Simulation summary

formula	space group	system	method	remark	result	expt.
copper chromium titanium sulfide Cu2Cr3TiS8	R-3m	-	PBEsol+DMFT at 600 K with a fixed double counting, paramagnetic	-	paramagnet's gap by DMFT 0.0 eV; largest instantaneous local moment along one axis by DMFT 3.27 μB; lasting local moment by DMFT 3.02 μB	-
NaAlSi2O6 jadeite	-	-	DFT (r2SCAN)	-	shear modulus 88 GPa; Young's modulus 219 GPa	shear modulus = 85 GPa (single crystal, single-crystal sound velocities)
scandium oxyhydroxide(010) surface	Pmn21	-	r2SCAN+rVV10	-	ionization potential 5.6 eV	-
cobalt vanadium selenide CoV2Se4	C2/m	-	DFT (r2SCAN)	the magnetic order is undecided	largest atomic moment 2.27 μB; magnetisation 0.00 T; lead of parallel spins over the best other order -11.4 meV per magnetic atom	-
half-Heusler VCoSb	-	-	DFT (r2SCAN)	-	net moment 0.3 μB per atom	saturation moment per atom = 0.06 μB (C1b, annealed at 850 C, weak itinerant ferromagnet, static magnetization)
potassium sodium manganese fluoride K2NaMnF6	I4/mmm	-	derived from the RPA on the spins' coupling (on r2SCAN+U's orbitals)	-	lead of the best antiparallel order over parallel spins by the RPA 1.7 meV per magnetic atom	-
lanthanum nickel arsenide LaNiAs2	I-4m2	(110) facet, no spin	r2SCAN+rVV10	-	work function 3.4 eV	-
magnesium ruthenium oxide Mg6RuO8	Fm-3m	-	DFT (r2SCAN)	-	largest atomic moment 1.15 μB; magnetisation 0.00 T	-
Gd2ZrO5	Cmcm	-	hybrid DFT (HSE06)	-	computed least direct gap 5.59 eV	-
Ca4Al2Si2O11	C2	compare: mixture	RPBE against the same mixture relaxed again	-	energy in RPBE above the mixture of its competing phases 99 meV per atom	-
Ag2HgSiTe4	I-4	-	DFT (r2SCAN)	-	shear modulus 14 GPa; Young's modulus 39 GPa	-
intermetallic Pd7Ag3	C2/m	no spin	DFT (r2SCAN)	-	shear modulus 46 GPa; Young's modulus 126 GPa	-